PBEsol run on orthorhombic GdSi (Pnma) finished: V/N = 21.6 A^3/atom [experiment: volume 22.12 Å³/atom (diffraction)]
LAK run on wulfenite (MoPbO₄) finished: V/N = 15.5 A^3/atom [experiment: volume 14.90 Å³/atom (diffraction)]
PBE0 run on rock-salt CaO finished: V/N = 13.8 A^3/atom [experiment: volume 13.92 Å³/atom (300 K, diffraction)]
vdW-DF3-opt2 run on orthorhombic PdSe₂ finished: V/N = 20.0 A^3/atom [experiment: volume 21.20 Å³/atom (diffraction)]
vdW-DF3-opt2 run on tetrahedrite Cu₁₂Sb₄S₁₃ finished: V/N = 18.8 A^3/atom [experiment: volume 19.00 Å³/atom (295 K, diffraction)]
r2SCANh run on Mn5Si3-type Y₅Si₃ finished: V/N = 24.7 A^3/atom
LDA run on tetragonal IrEuGe₃ (I4mm) finished: V/N = 18.8 A^3/atom
RPBE run on LuCo3B2 (P6/mmm) finished: V/N = 10.9 A^3/atom [experiment: volume 10.77 Å³/atom (diffraction)]
optB86b-vdW run on orthorhombic LiClO₄ (Pnma) finished: V/N = 11.8 A^3/atom [experiment: volume 12.05 Å³/atom (diffraction)]
r2SCAN+D4 run on defect chalcopyrite Ga₂ZnSe₄ finished: V/N = 23.8 A^3/atom
rVV10 run on KGaSnSe4 (I222) finished: V/N = 31.3 A^3/atom
PBE+D3 run on CsInCl3 (I4/m) finished: V/N = 32.2 A^3/atom
BLYP run on PdCoO₂ delafossite finished: V/N = 11.0 A^3/atom
PBE+D3 run on monoclinic TlAsSe₂ (P2₁/c) finished: V/N = 26.8 A^3/atom [experiment: volume 27.29 Å³/atom (293 K, diffraction)]
vdW-DF-cx run on tetragonal Sn₂ZnSr₂OS₆ (P4̄2₁m) finished: V/N = 24.4 A^3/atom
BLYP run on Ba2In2Se5 (Pbca) finished: V/N = 34.9 A^3/atom [experiment: volume 30.57 Å³/atom (diffraction)]
PBE run on chalcopyrite CuGaSe2 (I-42d) finished: V/N = 22.7 A^3/atom [experiment: volume 21.76 Å³/atom (293 K, diffraction)]
SCAN run on tetragonal InTlSe₂ finished: V/N = 28.5 A^3/atom [experiment: volume 27.90 Å³/atom (diffraction)]
BLYP run on hexagonal Mg₂Ca (P6₃/mmc) finished: V/N = 28.7 A^3/atom [experiment: volume 28.74 Å³/atom (293 K, diffraction)]
r2SCAN+D4 run on B1 ScN finished: V/N = 11.3 A^3/atom [experiment: volume 11.39 Å³/atom (diffraction)]
revTPSS run on CuSiO3·H2O (R-3) finished: V/N = 10.1 A^3/atom [experiment: volume 9.99 Å³/atom (diffraction)]
vdW-DF3-opt2 run on β-Pt₃Nb finished: V/N = 15.7 A^3/atom [experiment: volume 15.35 Å³/atom (diffraction)]
rVV10 run on karrooite (MgTi2O5) (Cmcm) finished: V/N = 11.7 A^3/atom [experiment: volume 11.37 Å³/atom (diffraction)]
revPBE+D3 run on fluorite-type In₂Au finished: V/N = 23.4 A^3/atom [experiment: volume 22.91 Å³/atom (diffraction)]
r2SCANh run on rock-salt CaTe (Fm-3m) finished: V/N = 32.5 A^3/atom [experiment: volume 31.93 Å³/atom (diffraction)]
r2SCAN0 run on alpha-SnS (Pnma) finished: V/N = 25.6 A^3/atom [experiment: volume 24.54 Å³/atom (diffraction)]
revTPSS run on α-CdSO₄ (Pmn2₁) finished: V/N = 12.5 A^3/atom [experiment: volume 12.12 Å³/atom (diffraction)]
revPBE run on hexagonal Al₃Pd₂Sm (P6/mmm) finished: V/N = 18.4 A^3/atom [experiment: volume 17.76 Å³/atom (diffraction)]
optB86b-vdW run on tetragonal Mn₂BaSb₂ (I4/mmm) finished: V/N = 26.2 A^3/atom
PBEsol run on monoclinic Pb₂Nb₂O₁₅Se₄ (C2/c) finished: V/N = 15.6 A^3/atom [experiment: volume 15.45 Å³/atom (293 K, diffraction)]
vdW-DF-cx run on trigonal ZrSeS (P3m1) finished: V/N = 23.4 A^3/atom
revPBE+D3 run on brucite Mg(OH)2 (P-3m1) finished: V/N = 7.9 A^3/atom [experiment: volume 8.20 Å³/atom (diffraction)]